At the MACE-MPA-0 (machine-learned potential) level, In6Sr2Si [P-3m1] shows an average volume per atom of 27.7 Å3/atom.
According to PBEsol, Pt2K2RbCsTe4 [C2] has an average volume per atom of 33.9 Å3/atom.
At the rev-vdW-DF2 level, SrPbZn2O2S2 [P3m1] (-1.2% uniaxial strain along [11-20]) shows an average volume per atom of 19.3 Å3/atom.
At the SOGGA level, MoTi3Si4 [Pmmm] ((001)-plane biaxial strain: -3%) shows an average volume per atom of 13.6 Å3/atom.
According to PBEsol, AuNaTe2 [C2/m] ((001)-plane biaxial strain: +2%) has an average volume per atom of 31.9 Å3/atom.
At the r2SCAN level, Zn2Mn2N [P4/mmm] (remark: doubtful: it relaxed to a cell whose proportions differ from the given one's by over 8%) shows an average volume per atom of 13.4 Å3/atom.
According to PBEsol, ZnHgMg3S5 [R3m] ((11-20)-plane biaxial strain: +0.5%) has an average volume per atom of 22.5 Å3/atom.
At the PET-OMat-S (machine-learned potential) level, GaNi2La [P6_3/mmc] shows an average volume per atom of 18.3 Å3/atom.
According to PBEsol, trigonal BaSi2 [P-3m1] has an average volume per atom of 24.6 Å3/atom. Experimentally, it has a volume of 25.20 Å³/atom (diffraction).
At the SevenNet-0 (machine-learned potential) level, Zn2Ir2TiHfMg2 [P-4m2] shows an average volume per atom of 16.3 Å3/atom.
According to PBEsol, Rh12ZrHfSc2 [I4/mmm] has an average volume per atom of 14.7 Å3/atom.
According to PBEsol, GaSe2 [P1] has an average volume per atom of 23.9 Å3/atom.
According to r2SCAN, Mn7SrO12 [Im-3] ((001)-plane biaxial strain: -2%) has an average volume per atom of 9.9 Å3/atom.
At the EAM (force field) level, Fe2CoPd9 [P4/mmm] shows an average volume per atom of 14.0 Å3/atom.
At the SOGGA level, YTiTaO6 [P42nm] shows an average volume per atom of 12.0 Å3/atom.
At the r2SCAN level, Li2Na2AgRb3Te4 [Fmm2] shows an average volume per atom of 33.6 Å3/atom.